r2SCAN predicts that LuNbO4 in C2/m has a V/N of 15 Å3/atom.

PBEsol+D3(BJ) predicts that Mg2SnSiAs4 in I-4 has a V/N of 25 Å3/atom.

PBEsol gives YRu2In2C in P4/mmm a V/N of 17 Å3/atom.

HSE03 gives Ga2Al3As5 in Cm (-0.8% uniaxial strain along [100]) a V/N of 23 Å3/atom.

r2SCAN+D3(BJ) gives ZrS2 in R-3m (-0.5% biaxial strain in the (0001) plane) a V/N of 23 Å3/atom.

PET-OMAD-S+D3(BJ) (machine-learned potential) predicts that Al2BAs3 in I-4m2 (-0.75% biaxial strain in the (001) plane) has a V/N of 19 Å3/atom.

r2SCAN+SOC predicts that Hf2N in P-3m1 has a V/N of 15 Å3/atom.

PBEsol+SOC predicts that PtZn2 in P-3m1 has a V/N of 14 Å3/atom.

optB88-vdW gives Hf3Rh6Zn2Ga in Immm a V/N of 16 Å3/atom.

SevenNet-l3i5 (machine-learned potential) predicts that PtSb2 in Fm-3m has a V/N of 25 Å3/atom. In the lab, PtSb2 (Pa-3) shows a volume of 22.28 Å³/atom (diffraction).

r2SCAN+rVV10+SOC gives Cu2CdSiSeTe3 in Cm a V/N of 26 Å3/atom.

HSE06 predicts that monoclinic Ga2S3 in Cc (-1.5% uniaxial strain along [010]) has a V/N of 22 Å3/atom. In experiments on unstrained Ga2S3 (Cc), the volume is 21.34 Å³/atom (294 K, diffraction).

HSE06 gives InCrO2 in R-3m a V/N of 13 Å3/atom.

r2SCAN predicts that CuHg2GaSe3S in P1 has a V/N of 24 Å3/atom.

PBEsol predicts that NiAgIn2 in P-3m1 has a V/N of 19 Å3/atom.

r2SCAN gives La2Se3 in R-3c a V/N of 34 Å3/atom.

HSE03 gives MgCdCu4O6 in Pmm2 a V/N of 11 Å3/atom.

PBEsol+D4 predicts that Ga2NP in P-4m2 has a V/N of 15 Å3/atom.

PET-MAD-S 1.6+D3(BJ) (machine-learned potential) gives ZrO2 in P42/nmc a V/N of 11 Å3/atom. Experimentally, it has a volume of 11.16 Å³/atom (diffraction).

N12 predicts that CsK2F3 in P-3m1 has a V/N of 21 Å3/atom.

r2SCAN+D3(BJ)-ATM predicts that Au8SF6 in R-3 has a V/N of 16 Å3/atom.

LDA gives Ag3InCu2Sn2 in Amm2 a V/N of 17 Å3/atom.

r2SCAN50 gives tetragonal BaPbO3 in I4/mcm a V/N of 15 Å3/atom. Experiment gives BaPbO3 (C2/m) a volume of 15.47 Å³/atom (diffraction).

HSE06 gives Cd3Se2Te in P3m1 a V/N of 31 Å3/atom.